First-principles data

AM05 predicts that 2H-germanium (uniaxial strain ∥ [112̄0]: +1.6%) (remark: without LO-TO splitting) has a top optical phonon of 283 cm-1. Measurements on unstrained Ge (4-layer polytype, P63/mmc) find a highest zone-centre phonon of 299 cm⁻¹ (powder, Raman).